formula  symmetry  theory  average volume per atom [A^3/atom]  observed
marshite (CuI)  -  r²SCANh  27.5  volume = 29.08 Å³/atom (diffraction)
Eu2ZnGe2OS6  P-421m  r²SCANh  22.6  -